Computed values

According to r2SCAN, A15 GaMo₃ (space group Pm3̄n) has an average volume per atom of 15 Å³/atom. In experiments on GaMo3 (Pm-3n), the volume is 15.05 Å³/atom (45 K, diffraction). At the strained cells' stresses (r2SCAN) level, SrP₃ (space group C2/m) shows a longitudinal elastic constant supplied to AMSET of 91 GPa. According to r2SCAN, AlZn₂CuTe₄ (space group I4̄2m) has a r2SCAN-BTE κ_l ∥ a at room temperature of 11.34 W/m-K, a r2SCAN lattice thermal conductivity κ_L in the b direction at room temperature from the phonon Boltzmann equation of 11.34 W/m-K, a c-axis phonon thermal conductivity κ_ph at room temperature (Boltzmann transport equation, r²SCAN meta-GGA) of 11.22 W/m-K, a κ-weighted median phonon MFP (r2SCAN, BTE, 300 K) of 204.9 nm, a Tr(κ_L)/3 of the isotopically pure material at room temperature (BTE, r2SCAN functional) of 11.59 W/m-K and a r2SCAN four-phonon scattering fraction for heat-carrying modes at room temperature of 15 %. According to r2SCAN, CsSb2S4 (space group P-1) has an ε_elec from r2SCAN of 6.93. At the r2SCAN level, the (111) facet of Ag₃Pt (space group Pm3̄m) shows a WF of 4.7 eV. According to r2SCAN, AlRh₂Sr₂ (space group C2/c) has a net spin moment of 0.0 μ_B/atom. At the phonons at Γ and the response to a field (r2SCAN) level, sulvanite NbCu₃Te₄ (space group P4̄3m) shows a static dielectric constant used in AMSET of 9.3 and an effective polar-optical-phonon (POP) energy of 17 meV. At the r2SCAN level, orthorhombic yttrium fluoride shows an average volume per atom of 12 Å³/atom. In the lab, it shows a volume of 11.95 Å³/atom (diffraction).